Calculated properties

YTeI (Pmmn) by DD-r2SCANH → calculated band gap 2.66 eV
PdPtTi6 (Pm-3) by EAM (force field) → polycrystalline longitudinal sound velocity 4.810 km/s, polycrystalline shear wave velocity 1.933 km/s, Debye temperature (elastic) 251.8 K
indium monotelluride (InTe) (Fm-3m), -3% axial strain in the [111] direction by WC → density of states within about 0.2 eV of the Fermi energy 0.481 states/eV per atom, mean carrier speed at the Fermi energy 9.648 10⁵ m/s
As2Ba4BrH (R-3m) by HSE06 hybrid DFT → calculated band gap 1.92 eV
Li2ZnCl4 (P-42m) by DD-r2SCANH+SOC → calculated band gap 8.29 eV
ZrS2 (P63mc), on the lattice of VS2 by r2SCAN+rVV10 → density of states within about 0.2 eV of the Fermi energy 0.257 states/eV per atom
AgCdCuSe4Si (I-4), +3.6% strain along the [110] axis, no transverse cell relaxation by DD-r2SCANH → calculated smallest valence-to-conduction band gap at the same k-point 1.239 eV
rock-salt aluminum nitride, -3.6% biaxial strain parallel to (001) by r2SCAN meta-GGA (remark: without LO-TO splitting) → maximum zone-center phonon frequency (no LO-TO splitting) 619 cm⁻¹; vs experiment: AlN (F-43m): highest zone-centre phonon = 646 cm⁻¹ (film, infrared spectroscopic ellipsometry)